Q: What does rigid-ion Morse (force field) give for Sr3ZrTi2O9 (space group No. 65) (at 6 GPa)?
A: The average volume per atom is 12.4 Å3/atom.

Q: What does PBEsol give for Ni7Ag (space group Fm-3m)?
A: The average volume per atom is 11.2 Å3/atom.

Q: What does SevenNet-0 (machine-learned potential) give for NaCrHfTe4 (space group No. 8)?
A: The average volume per atom is 31.5 Å3/atom.

Task: estimate the r2SCAN result for Pd2AgCu3 (space group No. 139).
Answer: average volume per atom 13.5 Å3/atom

Task: estimate the SevenNet-l3i5 (machine-learned potential) result for Mn5Co (space group No. 47).
Answer: average volume per atom 10.9 Å3/atom

Q: What does vdW-DF2 give for PdNiGe2 (space group No. 11) (at 6 GPa)?
A: The average volume per atom is 16.1 Å3/atom.

Q: What does PET-MAD-S 1.6 (machine-learned potential) give for RbIF (space group No. 139)?
A: The average volume per atom is 30.3 Å3/atom.

Q: What does rVV10 give for C20H10N4O2 (space group P-1) (at 4 GPa)?
A: The average volume per atom is 8.6 Å3/atom.
Measurements on C20H10N4O2 (P-1) at ambient pressure find a volume of 10.30 Å³/atom (296 K, diffraction).

Task: estimate the r2SCAN result for Co2PdGeSi2 (space group No. 123) (at 12 GPa).
Answer: average volume per atom 11.5 Å3/atom

Q: What does PBEsol give for Ti4CoNiAl5 (space group No. 6) ((010) in-plane biaxial strain of -2%)?
A: The average volume per atom is 14.8 Å3/atom.

Task: estimate the PET-OMat-S (machine-learned potential) result for Cr2TaWN4 (space group No. 156).
Answer: average volume per atom 11.5 Å3/atom

Q: What does PET-OMAD-S (machine-learned potential) give for Cu4AgAl5 (space group No. 123) ([110] axis strained uniaxially by +2.4%)?
A: The average volume per atom is 13.7 Å3/atom.